formula	symmetry	case	method	calculated smallest direct gap [eV]	lab value
AlBN2	No. 160	-3% biaxial strain in the (11-20) plane, other dimensions held	LDA	3.839	-
half-Heusler lithium zinc arsenide	No. 216	-	PBEsol+D3	0.910	band gap = 1.51 eV (300 K, optical absorption edge)
wurtzite BP	P63mc	+3% uniaxial strain along [0001], other dimensions held	HSE06@PBE	3.472	BP (F-43m): smallest direct gap = 4.25 eV (film, photo- and electroreflectance)
InAlP2	P-4m2	+2.4% biaxial strain in the (100) plane	GW (G0W0 from PBEsol)	1.972	Al0.5In0.5P (alloy, F-43m): smallest direct gap = 2.69 eV (film, 5 K)
vacancy-ordered double perovskite cesium hexachloroplumbate(IV)	No. 225	-	HSE06@PBE	2.576	-
Mg3ZnO4	No. 123	-1.6% biaxial strain in the (001) plane	HSE	5.426	-
MgZn2S3	No. 119	-	HSE06@PBE	3.662	-
GeSi3	No. 156	-	LDA	0.584	-
CaSnF6	Fm-3m	-	vdW-DF-C09	5.159	-
Zr2N2S	P-3m1	+1.5% biaxial strain in the (0001) plane	HSE06@PBE	2.677	-
antifluorite sodium selenide	No. 225	-	GW (G0W0 from PBEsol)	3.565	-
BN	F-43m	-3% biaxial strain in the (001) plane	HSE06@PBE	10.60	BN (hexagonal (layered), P63/mmc): smallest direct gap = 6.42 eV (film, 300 K, photocurrent excitation spectroscopy)